Calculated properties

PBEsol predicts that SiC [I-4m2, no. 119] has a mean atomic volume of 11 Å3/atom. As measured, SiC (27-layer polytype, R3m) has a volume of 10.34 Å³/atom (diffraction). r²SCAN predicts that VTiHfN₃ [P-3m1, no. 164] (P-3m1 configuration, 33% heteroatomic pairs) has a ΔE_f of -1.7 eV atom⁻¹. PBEsol predicts that Ti₂SrB₂O₇ [R32, no. 155] (+1.5% strain applied along the [11-20] axis) has a mean atomic volume of 16 Å3/atom. AM05 predicts that Co₃RuSi₈ [C2/m, no. 12] (P = 6 GPa) has a density of states N(E) averaged over approximately E_F ± 0.4 eV of 0.386 states/eV per atom. PBE predicts that BaAl2PbO6 [R32] (remark: doubtful) has an average nearest-neighbor distance at the 3-coordinate Pb site of 2.233 Å. PBE gives Ga₃GdO₆ [Cm, no. 8] ((001)-plane biaxial strain: +1.2%) a mean atomic volume of 13 Å3/atom. rSCAN gives A7 Sb a mean atomic volume of 32 Å3/atom. Measurements on Sb (R-3m) find a volume of 30.14 Å³/atom (diffraction). PBE+D3(BJ) predicts that ordered In₂S₁.₅Se₁.₅ [P2/m, no. 10] ((001)-plane biaxial strain: -3%) has a calculated bandgap of 0.0 eV.